Calculated properties

[HSE06 hybrid DFT] LiCa2NTe (P4/mmm), neutral Te vacancy, 30-atom cell: calculated largest eigenvalue gap in the neighborhood of the Fermi level = 0.771 eV, calculated highest occupied to lowest unoccupied eigenvalue gap = 0.771 eV
[rVV10] SnHfS3Se (P-1, #2), substitutional As on the S site (As_S) (site 1 of 3), 1 of 12 replaced (remark: doubtful: the moment doesn't fit the electron count, so bands are partly filled on this k-mesh): calculated largest eigenvalue gap in the neighborhood of the Fermi level = 0.379 eV, calculated highest occupied to lowest unoccupied eigenvalue gap = 0.000 eV
[HSE06 hybrid DFT] baddeleyite (ZrO2), substitutional Ru on the Zr site (Ru_Zr), dopant: Ru, 25%: calculated largest eigenvalue gap in the neighborhood of the Fermi level = 1.728 eV, calculated highest occupied to lowest unoccupied eigenvalue gap = 1.728 eV, total spin magnetic moment of the cell = 2 μB, maximum site-projected spin moment = 1.298 μB [experiment: undoped ZrO2 (P21/c): band gap 5.5 eV]
[r²SCAN+D3(BJ)-ATM] scheelite-type VYO4 (I4_1/a, #88), substitutional Ru on the vanadium site (Ru_V), 1 of 4 replaced: calculated largest eigenvalue gap in the neighborhood of the Fermi level = 1.310 eV, calculated highest occupied to lowest unoccupied eigenvalue gap = 0.631 eV [experiment: undoped VYO4 (I41/amd): band gap 3.5 eV]
[r2SCAN meta-GGA] antifluorite Mg2Si, substitutional Cl on the Si site (Cl_Si), 1 of 16 replaced (remark: doubtful): calculated largest eigenvalue gap in the neighborhood of the Fermi level = 0.278 eV [experiment: undoped Mg2Si (Fm-3m): band gap 0.78 eV (optical indirect gap)]
[r²SCANh] NbSeO5 (P1, #1), substitutional Bi on the Nb site (Bi_Nb) (6-fold site), 1 of 4 replaced: calculated largest eigenvalue gap in the neighborhood of the Fermi level = 2.683 eV, calculated highest occupied to lowest unoccupied eigenvalue gap = 2.683 eV
[r²SCAN+D4] Ga3InTe2Se2 (P3m1, #156), neutral In on the Se site (In_Se) (site 3 of 4), supercell size: 48 atoms: calculated largest eigenvalue gap in the neighborhood of the Fermi level = 0.417 eV, calculated highest occupied to lowest unoccupied eigenvalue gap = 0.000 eV
[HISS] P, As substitutional (As_P) in a sheet, 1 of 48 replaced: calculated largest eigenvalue gap in the neighborhood of the Fermi level = 1.899 eV, calculated highest occupied to lowest unoccupied eigenvalue gap = 1.899 eV
[HSE06 hybrid DFT] AlIn3As4 (P-4m2, #115), neutral vacant As site (Va_As) (next to 2 Al and 2 In), supercell size: 32 atoms: calculated largest eigenvalue gap in the neighborhood of the Fermi level = 0.640 eV, calculated highest occupied to lowest unoccupied eigenvalue gap = 0.000 eV
[HSE06 hybrid DFT] Cd3STe2 (P3m1, #156), substitutional Ag on the Cd site (Ag_Cd) (next to 1 S and 3 Te), dopant: Ag, 8.33% (remark: doubtful): calculated largest eigenvalue gap in the neighborhood of the Fermi level = 0.804 eV, total spin magnetic moment of the cell = 0.000 μB, maximum site-projected spin moment = 0.000 μB
[evGW0@r²SCAN] chalcopyrite InCuTe2: calculated largest eigenvalue gap in the neighborhood of the Fermi level = 0.509 eV, calculated highest occupied to lowest unoccupied eigenvalue gap = 0.509 eV [experiment: band gap 0.98 eV]
[PBEsol+D3(BJ)] AlGa4As5 (I-4m2, #119), substitutional Ge on the As site (Ge_As) (site 1 of 3), 1 of 15 replaced: calculated largest eigenvalue gap in the neighborhood of the Fermi level = 0.626 eV, calculated highest occupied to lowest unoccupied eigenvalue gap = 0.000 eV [experiment: Al0.2Ga0.8As (alloy, F-43m): band gap 1.7 eV (film, host layers of quantum well solar cell)]
[HSE06 hybrid DFT] zincblende AlN, substitutional Hf on the Al site (Hf_Al), dopant: Hf, 3.7%: calculated largest eigenvalue gap in the neighborhood of the Fermi level = 4.327 eV, calculated highest occupied to lowest unoccupied eigenvalue gap = 0.000 eV [experiment: undoped AlN (zinc blende, F-43m): band gap 5.34 eV (indirect)]
[r2SCAN meta-GGA] Ga3N2P (R3, #146), neutral vacant N site (Va_N) (site 2 of 2), supercell size: 24 atoms: calculated largest eigenvalue gap in the neighborhood of the Fermi level = 0.744 eV, calculated highest occupied to lowest unoccupied eigenvalue gap = 0.000 eV
[DFT (PBEsol)] Ba7F12Cl2 (P-6, #174), substitutional Br on the Cl site (Br_Cl) (18-fold site), 1 of 4 replaced: calculated largest eigenvalue gap in the neighborhood of the Fermi level = 5.788 eV, calculated highest occupied to lowest unoccupied eigenvalue gap = 5.788 eV
[GAM] HfMgN2 (R-3m, #166): calculated largest eigenvalue gap in the neighborhood of the Fermi level = 1.216 eV, calculated highest occupied to lowest unoccupied eigenvalue gap = 1.216 eV
[HSE12] Zn4SeTe3 (P-43m, #215): calculated largest eigenvalue gap in the neighborhood of the Fermi level = 2.327 eV, calculated highest occupied to lowest unoccupied eigenvalue gap = 2.327 eV
[DSH] YMn3Al4O12 (Im-3), Pb substituting for Mn, 1 in 6 (remark: not the ground state; doubtful): calculated largest eigenvalue gap in the neighborhood of the Fermi level = 1.882 eV, calculated highest occupied to lowest unoccupied eigenvalue gap = 1.882 eV, total spin magnetic moment of the cell = 19 μB
[HSE06 hybrid DFT] MnMg2Cl6, 2D sheet: calculated largest eigenvalue gap in the neighborhood of the Fermi level = 5.052 eV, calculated highest occupied to lowest unoccupied eigenvalue gap = 5.052 eV, maximum site-projected spin moment = 4.622 μB
[DD-r²SCANH] ilmenite-type SnCaO3, substitutional Nb on the Sn site (Nb_Sn), 1 of 8 replaced: calculated largest eigenvalue gap in the neighborhood of the Fermi level = 3.842 eV, calculated highest occupied to lowest unoccupied eigenvalue gap = 2.357 eV, total spin magnetic moment of the cell = 1 μB, maximum site-projected spin moment = 0.556 μB [experiment: undoped SnCaO3 (R-3): band gap 4.4 eV (powder, optical absorption)]
[HSE06 hybrid DFT] GaInSTe (Pm, #6), neutral vacant In site (Va_In) (next to 1 In and 3 Te), supercell size: 32 atoms: calculated largest eigenvalue gap in the neighborhood of the Fermi level = 0.448 eV, calculated highest occupied to lowest unoccupied eigenvalue gap = 0.000 eV, maximum site-projected spin moment = 0.210 μB
[r²SCAN+rVV10] Zn3BeS4 (P-43m, #215): calculated largest eigenvalue gap in the neighborhood of the Fermi level = 3.400 eV, calculated highest occupied to lowest unoccupied eigenvalue gap = 3.400 eV
[LC-ωPBE] V2O5 (Cc, #9), neutral vacant O site (Va_O) (site 5 of 5), supercell size: 28 atoms (remark: doubtful): calculated largest eigenvalue gap in the neighborhood of the Fermi level = 7.342 eV [experiment: undoped V2O5 (orthorhombic Pmmn): optical gap 2.08 eV (powder, 300 K, UV-vis diffuse reflectance)]
[HSE06 hybrid DFT] SnZrRa2O6 (Fm-3m, #225), neutral Ra on the Zr site (Ra_Zr), supercell size: 40 atoms: calculated largest eigenvalue gap in the neighborhood of the Fermi level = 4.059 eV, total spin magnetic moment of the cell = 2 μB, maximum site-projected spin moment = 0.416 μB
[HSE06 hybrid DFT] AlGa2InSb4 (P-42m, #111), substitutional Sn on the Ga site (Sn_Ga), 1 of 8 replaced: calculated largest eigenvalue gap in the neighborhood of the Fermi level = 0.513 eV, calculated highest occupied to lowest unoccupied eigenvalue gap = 0.000 eV
[HSE06 hybrid DFT] BeH2 (I-42d, #122), neutral interstitial F (F_i), supercell size: 48 atoms: calculated largest eigenvalue gap in the neighborhood of the Fermi level = 3.270 eV, calculated highest occupied to lowest unoccupied eigenvalue gap = 0.000 eV
[HSE06 hybrid DFT] Al3In5N8 (Pm, #6), neutral vacant In site (Va_In) (site 2 of 4), supercell size: 32 atoms: calculated largest eigenvalue gap in the neighborhood of the Fermi level = 1.158 eV, calculated highest occupied to lowest unoccupied eigenvalue gap = 1.158 eV, total spin magnetic moment of the cell = 3 μB, maximum site-projected spin moment = 0.660 μB
[HSE06@PBE] SnC (P3m1, #156): calculated largest eigenvalue gap in the neighborhood of the Fermi level = 1.541 eV, calculated highest occupied to lowest unoccupied eigenvalue gap = 1.541 eV
[HSE03] PbMn2Br6, sheet: calculated largest eigenvalue gap in the neighborhood of the Fermi level = 4.092 eV, calculated highest occupied to lowest unoccupied eigenvalue gap = 4.092 eV, maximum site-projected spin moment = 4.571 μB
[MVS] GaGeO3 (P-31m, #162), substitutional Al on the Ga site (Al_Ga), 1 of 6 replaced: calculated largest eigenvalue gap in the neighborhood of the Fermi level = 3.840 eV, calculated highest occupied to lowest unoccupied eigenvalue gap = 3.840 eV
[HSE12] LaOAt, substitutional Se on the O site (Se_O) in a sheet, 1 of 8 replaced: calculated largest eigenvalue gap in the neighborhood of the Fermi level = 4.329 eV, calculated highest occupied to lowest unoccupied eigenvalue gap = 4.329 eV
[HSE12] Cr2MnO8, neutral Mn on the Cr site (Mn_Cr) in a sheet, supercell size: 33 atoms (remark: doubtful: differences from other cells or methods may come from unequal k-meshes, smearings or other settings): calculated largest eigenvalue gap in the neighborhood of the Fermi level = 2.096 eV, calculated highest occupied to lowest unoccupied eigenvalue gap = 2.096 eV